Within HSE06+D3, delafossite copper gallium oxide in R3̄m is found to have a volume of 11 Å³ per atom. Experiment gives it a volume of 11.32 Å³/atom (diffraction).